DFT results

[MACE-MPA-0 (machine-learned potential)] ordered CuSn₀.₅Ge₀.₅O₃ (space group R3): B_0 = 176 GPa
[DFT-PBEsol] Ni₃Al₄ (space group R3̄m), +4.5% [0001]/[11̄00] shear strain: mean distance to the closest neighbouring atom = 2.396 Å, minimum distance from Ni to its nearest neighbors = 2.385 Å, longest Ni bond length in the first coordination shell = 2.739 Å
[TPSS] ordered W₀.₅Mo₀.₅Co₃ (space group P6̄m2), +2% uniaxial strain parallel to [112̄0]: magnetic moment = 0.24 μB/atom
[DFT-PBEsol] ordered Ge₀.₃Si₀.₇ (space group Imm2), (001)-plane biaxial strain: -1.6%: unit-cell edge length a = 3.827 Å, b-axis length = 3.829 Å, cell parameter along the c axis = 27.80 Å, ρ = 3.380 g/cm³, mean distance to the closest neighbouring atom = 2.355 Å, minimum distance from Si to its nearest neighbors = 2.342 Å
[rev-vdW-DF2] AlB4N3As2 (space group Cm): average volume per atom = 13.3 Å^3/atom
[DFT-PBE] Cs₂ZnS₂ (space group Ibam), (001)-plane biaxial strain: +1.5%: strain energy per atom = 1.746 meV/atom, mean in-plane stress σ_∥ (positive = tensile) = 0.522 GPa
[DFT-r2SCAN] TiSiC₂ (space group P6₃mc): average electron effective mass = 0.42 m_e
[DFT-PBE] Hg2AsF (space group R3m): near-Fermi-level density of states (DOS, window half-width ≈ 0.2 eV) = 0.237 states/eV per atom
[DFT-r2SCAN] β-cristobalite silicon(IV) oxide (space group Fd3̄m): average electron effective mass = 0.60 m_e; vs expt.: SiO2 (amorphous): electron mass 0.5 m_e (film, tunnelling effective mass, thermally grown thin oxide, Fowler-Nordheim tunnelling)
[CHGNet 0.3.0 (machine-learned potential)] PbTiO3 (space group Amm2), on the lattice of PbZrO3 (remark: without LO-TO splitting): ω_max(Γ) = 604 cm-1; vs expt.: unstrained PbTiO3 (tetragonal, P4mm): highest zone-centre phonon 794 cm⁻¹ (single crystal, A1(LO3) mode, Raman)
[PET-MAD-S 1.6 (machine-learned potential)] AgInAsCl (space group P3m1), -2% biaxial strain in the (0001) plane: lowest optical-branch frequency at the BZ center (negative for an imaginary mode) = 22.69 cm-1
[PBE+U] Ba₄VMo₂O₁₂ (space group C2/m): maximum local spin moment = 1.020 Bohr magnetons
[PBE0] NaInTe₂ (space group I4/mcm), at 1 gigapascals: calculated band-gap energy = 1.93 eV
[PBE+U] hexagonal barium cobaltate: magnetic moment = 0.20 μB/atom
[PET-OMat-S (machine-learned potential)] Mn3AlC (space group Pm-3m): average volume per atom = 11.0 Å^3/atom
[DFT (LDA)] B1 scandium(III) nitride, at 20 gigapascals: calculated band-gap energy = 0.00 eV; vs expt.: ScN (Fm-3m) at ambient pressure: band gap 0.9 eV
[PBE+U] Ba₃Cr₂SnO₉ (space group P6₃mc): magnetic moment = 0.27 μB/atom
[PBE+U] BaCr3O6 (space group C2/m): unit-cell edge length a = 20.91 Å, b-axis length = 3.936 Å, cell parameter along the c axis = 5.810 Å, conventional-cell β = 97.80 °
[PBE+D3(BJ)] ordered Ge₀.₅Si₀.₅PCl (space group Pmm2): formation energy from the elements = -0.03 eV/atom
[HSE06@PBE] AlSe (aluminium monoselenide), free-standing 2D crystal, +1.5% uniaxial strain along the shortest lattice vector: electron affinity χ = 3.25 eV
[SevenNet-l3i5 (machine-learned potential)] HgSnGeO (space group R3m): lowest optical-branch frequency at the BZ center (negative for an imaginary mode) = 20.87 cm-1
[DFT-PBEsol] YSc₂InN₄ (space group Pmmm), (100)-plane biaxial strain: +3%: unit-cell edge length a = 3.231 Å, b-axis length = 4.811 Å, cell parameter along the c axis = 6.661 Å, ρ = 5.607 g/cm³, mean distance to the closest neighbouring atom = 2.309 Å, minimum distance from N to its nearest neighbors = 2.292 Å
[EAM (force field)] CoNiCu₂ (space group P3m1), (0001)-plane biaxial strain: -1%: strain energy per atom = 2.479 meV/atom, mean in-plane stress σ_∥ (positive = tensile) = -3.542 GPa
[DFT-PBEsol] ZrSi₂N₄ (space group R3m), biaxially strained by +3.6% in the (0001) plane, cell otherwise fixed (remark: without LO-TO splitting): ω_max(Γ) = 871 cm-1
[AM05] ordered Zr₀.₅Ti₀.₅MoSi₂ (space group Pmm2): near-Fermi-level density of states (DOS, window half-width ≈ 0.2 eV) = 0.641 states/eV per atom
[DFT-PBEsol] ordered Hf₀.₂₅Zr₀.₇₅N (space group Pm3̄m): near-Fermi-level density of states (DOS, window half-width ≈ 0.2 eV) = 0.326 states/eV per atom
[DFT-PBEsol] CrSb₂ (chromium diantimonide) (space group Fdd2): magnetic moment = 0.00 μB/atom; vs expt.: CrSb2 (I4/mcm): saturation moment per atom 0.4 μB (saturation moment)
[DFT-PBEsol] Hg₄PbSiP₄ (space group Amm2), at 3 gigapascals: ρ = 9.836 g/cm³, mean distance to the closest neighbouring atom = 2.508 Å, minimum distance from P to its nearest neighbors = 2.322 Å, longest P bond length in the first coordination shell = 2.322 Å, relative change in volume ΔV/V_0 = -15.41 %
[DFT-PBE] ordered AlP₀.₅As₀.₂₅Sb₀.₂₅ (space group Pmm2), at 1.5 gigapascals (remark: doubtful): ε(0) = 11.5
[DFT-PBE] SnSe (tin(II) selenide) (space group P6₃/mmc) (remark: without LO-TO splitting): ω_max(Γ) = 142 cm-1
[rVV10] PbWS₂Se₂ (space group Cm): average volume per atom = 25.5 Å^3/atom
[PET-OMat-S (machine-learned potential)] Al₂MnCu (space group P4/mmm): formation energy from the elements = -0.27 eV/atom